In experiments on AgInW2O8 (P2/c), the volume is 12.95 Å³/atom (diffraction). PBEsol predicts that silver indium tungsten oxide in P2/c has an atomic volume of 12 Å³ per atom.